Computed values

[GGA-PBE] LuScMn12P7 (Pm): lattice parameter along the a axis = 9.196 Å, cell parameter along the b axis = 3.557 Å, c-axis lattice parameter = 9.204 Å, β angle of the conventional unit cell = 119.6 degrees
[rev-vdW-DF2] Si2SeCTe5 (P3m1), at 1 GPa: lattice parameter along the a axis = 3.924 Å, c-axis lattice parameter = 16.19 Å, density = 6.038 g/cm3, nearest-neighbor distance averaged over all atoms = 2.716 Å, minimum first-shell coordination distance d_min of Te = 2.475 Å, longest Te–X distance (X = first-shell neighbor) = 3.003 Å
[PBE+U] Li4Mn3O6 (P1): lattice parameter along the a axis = 6.692 Å, cell parameter along the b axis = 6.710 Å, c-axis lattice parameter = 7.610 Å
[r2SCAN+D3(BJ)] α-beryllium chloride, (001) plane strained biaxially by +1.2%: lattice parameter along the a axis = 5.240 Å, cell parameter along the b axis = 9.853 Å, c-axis lattice parameter = 5.196 Å, density = 1.978 g/cm3, nearest-neighbor distance averaged over all atoms = 2.026 Å, minimum first-shell coordination distance d_min of Cl = 2.026 Å; vs observed: BeCl2 (Ibam): a = 5.285, b = 9.807, c = 5.227 Å (diffraction, on the paper's own axes); unstrained BeCl2 (α' (metastable, orthorhombic body-centred, SiS2 type), Ibam): density 1.899 g/cm³
[GGA-PBEsol] CsPbBrCl2 (P4/mmm), uniaxially strained by +1.5% along [001]: lattice parameter along the a axis = 5.609 Å, c-axis lattice parameter = 5.991 Å, density = 4.326 g/cm3, nearest-neighbor distance averaged over all atoms = 3.075 Å, minimum first-shell coordination distance d_min of Cs = 3.966 Å, longest Cs–X distance (X = first-shell neighbor) = 4.103 Å
[PBE+U] Ca2AsVO6 (Cmc21): lattice parameter along the a axis = 9.036 Å, cell parameter along the b axis = 11.36 Å, c-axis lattice parameter = 5.309 Å
[r²SCAN] Ag3In4 (I4/mmm), uniaxially strained by +0.75% along [001]: lattice parameter along the a axis = 3.345 Å, c-axis lattice parameter = 27.51 Å, density = 8.447 g/cm3, nearest-neighbor distance averaged over all atoms = 3.009 Å, minimum first-shell coordination distance d_min of In = 2.964 Å, longest In–X distance (X = first-shell neighbor) = 3.374 Å
[PBE+D3(BJ)] MoSSe (P-6m2), uniaxially strained by +0.5% along [0001]: lattice parameter along the a axis = 3.208 Å, c-axis lattice parameter = 12.45 Å, density = 6.194 g/cm3, nearest-neighbor distance averaged over all atoms = 2.464 Å, minimum first-shell coordination distance d_min of S = 2.414 Å, longest S–X distance (X = first-shell neighbor) = 2.414 Å
[GGA-PBE] Nb2ZrO6 (Immm), (001) plane strained biaxially by -1.5%: lattice parameter along the a axis = 3.515 Å, cell parameter along the b axis = 4.937 Å, c-axis lattice parameter = 10.82 Å, density = 6.598 g/cm3, nearest-neighbor distance averaged over all atoms = 2.153 Å, minimum first-shell coordination distance d_min of O = 2.144 Å
[GGA-PBEsol] TiSiC2 (P63mc), under 5 GPa pressure: lattice parameter along the a axis = 3.201 Å, c-axis lattice parameter = 10.14 Å, density = 3.690 g/cm3, nearest-neighbor distance averaged over all atoms = 1.897 Å, average distance from the Ti site to its 4 nearest neighbors = 1.984 Å
[GGA-PBE] PdNi3 (R-3m), moments aligned ferromagnetically: lattice parameter along the a axis = 2.605 Å, c-axis lattice parameter = 49.79 Å, density = 9.620 g/cm3, nearest-neighbor distance averaged over all atoms = 2.521 Å
[GGA-PBEsol] Mg3Cd2O5 (Immm), (001) plane strained biaxially by +3%: lattice parameter along the a axis = 3.181 Å, cell parameter along the b axis = 4.570 Å, c-axis lattice parameter = 15.54 Å, density = 5.554 g/cm3, nearest-neighbor distance averaged over all atoms = 2.170 Å, minimum first-shell coordination distance d_min of Cd = 2.291 Å
[GGA-PBE] Sc6Os7Ni16 (Fm-3m): lattice parameter along the a axis = 11.78 Å
[GGA-PBEsol] Fe3Co2Ni2 (Cm), (010) plane strained biaxially by +4.5%: lattice parameter along the a axis = 8.771 Å, cell parameter along the b axis = 3.818 Å, c-axis lattice parameter = 4.815 Å, density = 8.341 g/cm3, nearest-neighbor distance averaged over all atoms = 2.375 Å, minimum first-shell coordination distance d_min of Ni = 2.374 Å
[GGA-PBEsol] AlBNAs (R3m), (0001) plane strained biaxially by -2.25%: lattice parameter along the a axis = 3.178 Å, c-axis lattice parameter = 16.38 Å, density = 4.408 g/cm3, nearest-neighbor distance averaged over all atoms = 1.773 Å, minimum first-shell coordination distance d_min of N = 1.577 Å, longest N–X distance (X = first-shell neighbor) = 1.577 Å
[PBE+D3(BJ)] Sb2As2Se3Te3 (Pm): lattice parameter along the a axis = 11.42 Å, cell parameter along the b axis = 3.987 Å, c-axis lattice parameter = 12.11 Å, density = 6.102 g/cm3, nearest-neighbor distance averaged over all atoms = 2.677 Å, β angle of the conventional unit cell = 90.81 degrees